[HISS] wolframite-type MnWO4, r2SCAN+U relaxed structure: calculated lowest direct bandgap = 4.19 eV
[B3LYP] chalcopyrite CuGaS2 (space group I-42d, No. 122), using the r²SCAN-relaxed structure: calculated lowest direct bandgap = 2.41 eV [experiment: band gap 2.43 eV (chalcopyrite)]
[B3LYP] KInSe2 (space group C2/c): calculated lowest direct bandgap = 2.58 eV [experiment: KInSe2 (C2/c): band gap 2.71 eV (film, UV/visible spectroscopy)]
[PBE0] La3CuGeSe7 (space group P63): calculated lowest direct bandgap = 2.97 eV [experiment: band gap 2.0 eV (hexagonal, approximate value)]
[G0W0@r2SCAN] LiSrBO3 (space group P2_1/c, No. 14), using the r²SCAN-relaxed structure: calculated lowest direct bandgap = 7.80 eV
[PBE+D3] calcite CaCO3: calculated lowest direct bandgap = 5.18 eV
[r2SCAN0] orthoferrite SmFeO3 (space group Pnma, No. 62) (remark: 4f levels left out): calculated lowest direct bandgap = 5.10 eV [experiment: optical gap 2.06 eV]
[vdW-DF2] BaZnF4 (space group Cmc21): calculated lowest direct bandgap = 4.50 eV
[optB88-vdW] alpha-Bi2Mo3O12: calculated lowest direct bandgap = 2.53 eV [experiment: band gap 2.88 eV]
[G0W0@HSE06] Rb(H2SeO3)(HSeO3) (space group P2_12_12_1, No. 19), using the r²SCAN-relaxed structure: calculated lowest direct bandgap = 7.64 eV [experiment: optical gap 4.84 eV (single crystal, 293 K, optical absorption edge)]
[G0W0@r2SCAN] CsCl-type CsI (space group Pm-3m), on the r2SCAN+rVV10 structure: calculated lowest direct bandgap = 6.42 eV [experiment: band gap 6.3 eV (B2 (CsCl-type))]
[HSE06] alpha-Zn3P2 (space group P4_2/nmc, No. 137): calculated lowest direct bandgap = 1.17 eV [experiment: band gap 1.51 eV (300 K)]
[CAM-B3LYP] B1 PbSe, structure relaxed with r2SCAN+rVV10: calculated lowest direct bandgap = 2.94 eV [experiment: smallest direct gap 0.29 eV (rocksalt, 300 K)]
[HSE06+D3] Cu2MgSiS4 (space group Pmn21): calculated lowest direct bandgap = 3.25 eV [experiment: band gap 3.2 eV (powder, UV/Vis/NIR diffuse reflectance)]
[r2SCAN+D3] Tl2Te3 (space group Cc, No. 9) (remark: D3 may have made this false): calculated lowest direct bandgap = 0.81 eV [experiment: Tl2Te3 (C2/c): band gap 0.7 eV (single crystal, conductivity and Hall effect)]
[SCAN] pyrite-type MnSe2: calculated lowest direct bandgap = 0.99 eV